Computed values

Formula & Space group & Theory & Remark & Result & lab value \\
\hline
rhombohedral In4 P4 Se1 Zn1 & R3m, rhombohedral & hybrid DFT (HSE06) & - & calculated band gap 1.32 eV & - \\
monoclinic tin(II) chloride & C2/m, monoclinic & hybrid DFT (HSE06) & - & calculated smallest direct gap 3.208 eV & SnCl2 (Pnma): band gap 3.9 eV (300 K, diffuse reflectance) \\
hexagonal In3 Rh1 Sc3 Si2 & P$\bar{6}$2m, hexagonal & PET-OMAD-S (machine-learned potential) & - & bulk modulus 99 GPa & - \\
tetragonal Al1 La1 Li2 O4 & I$\bar{4}$2m, tetragonal & HSE06+BSE & doubtful & binding energy of the lowest direct exciton 0.946 eV; energy of the lowest bright exciton 5.891 eV; refractive index at 589 nm with excitons 1.967 & - \\